Calculated properties

A (101) film of NiFe (ca. 8 Å thick, outermost iron exchanged for platinum) was studied in DFT-PBEsol, where its work function equals 5.4 eV.

Within PBEsol+D3(BJ), β-Sn3N4 (P63/m) (remark: doubtful: it includes the strain energy of another functional's geometry) is found to have a formation energy from the elements of 0.1 eV atom⁻¹.

Within DFT (r2SCAN), a sheet of Pb₃Si₂C₃ is found to have a D(E) averaged from about 0.4 eV below to about 0.4 eV above EF of 0.194 states/eV per atom.

Within DFT-PBE, a rock-salt HfC(001) slab (4.7 Å slab) is found to have a calculated band gap of 0.0 eV.

The (10-10) surface of Nb2GaC (P63/mmc) (8.0 Å film) was studied in DFT (LDA), where its surface energy γ equals 3.1 J m-2.

A P substitutional on O (site 3 of 4) in BaSrTi₂O₆ (#8) (dopant: P, 8.33%) was studied in DFT-PBEsol, where its cell parameter a equals 8.174 angstrom, its b-axis length equals 8.607 angstrom, its length of lattice vector c equals 3.876 angstrom, its average distance from the dopant site to its 2 nearest neighbors equals 2.362 angstrom and its change in average atomic volume equals 10.64 %.

Within DFT-PBEsol, TaNb2AlCN3 (Pmm2) (remark: doubtful: it includes the strain energy of another functional's geometry) is found to have a formation energy from the elements of -1.0 eV atom⁻¹.

MoSe3 (P4/ncc) was studied in PBE+D3(BJ), where its formation energy from the elements equals -0.1 eV atom⁻¹.

FeCoNi (#107) was studied in DFT (LDA), where its net magnetic moment μ equals 1.6 Bohr magnetons per atom. In the lab, Fe0.3333Co0.3333Ni0.3333 (alloy, Fm-3m) shows a saturation moment per atom of 1.7 μB (5 K, SQUID magnetometry).

Within DFT-PBE, a Ti₂SiGe₃(001) slab (#13) (8.7 Å slab) (remark: doubtful: it includes the strain energy of another functional's geometry) is found to have a surface energy γ of 1.5 J m-2.

The (001) surface of Zr3CN2 (I4/mmm) (20.9 Å film) was studied in DFT-PBE, where its surface energy γ equals 1.1 J m-2.

Fe2CoAu (Pmmm) was studied in PET-OMat-S (machine-learned potential) (remark: without LO-TO splitting), where its ω_max(Γ) equals 251 cm⁻¹.